First-principles data

HSE predicts that monoclinic WInZnLiN4 (space group #7) has a frequency of the strongest Raman line in HSE06 of 929 cm⁻¹, a scattering efficiency of the strongest Raman line above 50 cm⁻¹ in HSE06 of 294.7 10⁻⁹ per cm and steradian, a scattering efficiency of all the Raman lines above 50 cm⁻¹, longitudinal ones aside, in HSE06 of 1125.4 10⁻⁹ per cm and steradian, a share of the strongest Raman line in the spectrum's area, in HSE06 of 26 % and a highest vibration at Γ, without the longitudinal shift, in HSE06 of 929 cm⁻¹.
HSE predicts that tetragonal ThOS (space group #129) has a magnetic moment of 0.0 μB/atom.
r2SCAN+rVV10 predicts that CsBaP (space group Pbcn) has a bulk modulus of 24 GPa.
r²SCAN gives the (100) surface of Pb4Sn2TaAsO13 (space group P21) a surface energy of 0.8 J/m2.
GGA-PBEsol predicts that hexagonal Nb4BAs3 (space group #194) has a formation energy of -0.8 eV/atom.
Experimentally, SnS (Pnma) has an electronic permittivity of 19 (single crystal, along b, 300 K, oscillator fit to polarised far-infrared reflectivity). HSE06, on the structure from rev-vdW-DF2 predicts that β-SnS has an electronic permittivity in HSE06 of 15.56.
r²SCAN gives a tetragonal CoCaN(001) slab (space group #131) a surface energy of 1.4 J/m2.
r²SCAN gives α-ThSi2-type LaSi2 (space group #141) a bulk modulus of 82 GPa.
HSE predicts that hexagonal GaZn2O2N (space group #186) has a magnetic moment of 0.0 μB/atom.
PBEsol, at 0 K, by one route gives triclinic Bi3Rb4SbF16 (space group #1) a spontaneous polarisation of 21.5 μC/cm².
r²SCAN predicts that orthorhombic LaTiO3 (space group Pnma) has a width of the hyperbolic range of photon energy of 0.00 eV, a chroma C* of 12, a lightness L* of 44, a redness a* of 3, a yellowness b* of 11 and a share of sunlight that a flat surface absorbs of 75 %.
r²SCAN gives monoclinic Sc6O5N (space group #12) a spread of the superconducting gap over the Fermi surface in r2SCAN of 57 %, a coherence length without defects in r2SCAN of 167 nm, a London penetration depth without defects in r2SCAN of 46 nm, a product of λ and the phonons' mean square energy in r2SCAN of 752 meV², a logarithmic mean energy of the phonons that couple in r2SCAN of 34.0 meV and a depairing current density without defects of 28 MA/cm².
r²SCAN predicts that NaLuF4 (space group P3) has a magnetic moment of 0.0 μB/atom.
r2SCAN+rVV10 gives cubic TiOS (space group #198) a bulk modulus of 158 GPa.
GGA-PBEsol gives Ca2Re8BeB7 (space group P1) a formation energy of -0.3 eV/atom.
r²SCAN predicts that ScSnTe (space group P4/nmm) has a density of 6.38 g/cm³, an energy above competing phases of 108 meV/atom, a cohesive energy of 4.04 eV/atom and a states at Fermi level of 0.47 per eV per atom.
r2SCAN, harmonic predicts that MgHf2N3 (space group P-3m1) (at: M) has a lowest optical phonon at Γ (negative if imaginary) by r2SCAN of 97 cm⁻¹, a highest phonon at Γ without the LO shift by r2SCAN of 645 cm⁻¹, a lowest phonon among the waves that double the cell (negative if imaginary) by r2SCAN of 55 cm⁻¹, a most imaginary phonon (negative, or 0 if there is none) by r2SCAN of 0 cm⁻¹, a top of the phonon spectrum by r2SCAN of 650 cm⁻¹ and a mean phonon frequency by r2SCAN of 345 cm⁻¹.
PBE0 predicts that rhombohedral SrAl2O7B2 (space group #155) has a calculated band gap of 7.2 eV.
HSE predicts that Ge3SiO8 (space group Cmmm) has a calculated least direct gap of 4.51 eV and a calculated band gap with spin-orbit coupling of 4.51 eV.
G0W0 from r2SCAN gives rhombohedral Al4C3 (space group R-3m) a complexity factor of the electrons by G0W0 of 3.8, an electron mass by G0W0, in the lightest direction of 0.29 mₑ, an electron mass by G0W0, in the heaviest direction of 0.92 mₑ, an assured complexity factor of the electrons by G0W0 of 3.8 and an assured density-of-states mass of the electrons by G0W0 of 0.90 mₑ.
r2SCAN+U gives orthorhombic V2TiO7 (space group #33) a formation energy of -2.6 eV/atom.
HSE gives VW2B6 (space group R-3m) a calculated band gap of 0.0 eV.
r²SCAN gives tetragonal ZrHf2LiN4 (space group #123) a lowest plasma frequency of any direction of 5.19 eV, a highest plasma frequency of any direction of 5.24 eV, a plasma frequency along a of 5.24 eV, a plasma frequency along b of 5.24 eV, a plasma frequency along c of 5.19 eV and a root-mean-square Fermi velocity of 9.97 10⁵ m/s.
HSE06 with spin-orbit coupling where it matters, at 300 K gives trigonal Re2CdO8 (space group #164) (carriers: holes) a density-of-states mass of the holes in HSE06 of 13.47 mₑ.
r²SCAN predicts that tetragonal Al2Tc4Nb3 (space group #139) has a shear modulus of 115 GPa and a Young's modulus of 296 GPa.
r2SCAN+U gives LiCoSiO4 (space group Imma) a magnetic moment of 0.0 μB/atom.
r²SCAN gives orthorhombic Cu2NaAsS4 (space group #31) a volume of 20 Å³/atom.
r²SCAN gives tetragonal IrNa3B (space group #129) a bulk modulus of 23 GPa.
phonons at Γ and the response to a field (r2SCAN+rVV10) gives CaSn4Te5 (space group Imm2) (temperature: 600, bands: hse06, carriers: holes, doping: 19) a polar phonon's effective energy of 15 meV.
r2SCAN+U gives NbV3O4(PO4)4 (space group Pm) a lattice thermal conductivity along a at 300 K by the Boltzmann equation in r2SCAN+U of 2.98 W/(m K), a lattice thermal conductivity along b at 300 K by the Boltzmann equation in r2SCAN+U of 6.99 W/(m K), a lattice thermal conductivity along c at 300 K by the Boltzmann equation in r2SCAN+U of 2.84 W/(m K), a lattice thermal conductivity in its best direction at 300 K by the Boltzmann equation in r2SCAN+U of 6.99 W/(m K), a free path beyond which half of the heat is carried at 300 K by the Boltzmann equation in r2SCAN+U of 18.1 nm and a mean lattice thermal conductivity with one isotope of each element at 300 K by the Boltzmann equation in r2SCAN+U of 4.27 W/(m K).
r2SCAN with independent particles and PBE0's gap, at 266 nm gives cubic TaLuRa2O6 (space group #225) (gap: own, wavelength: 266, thickness: 500) a refractive index at 266 nm, if that lies below the direct gap of 2.18 and a birefringence at 266 nm, if that lies below the direct gap of 0.000.
r2SCAN+rVV10 predicts that trigonal Ta3RhAlScO6F12 (space group #143) has a volume of 13 Å³/atom.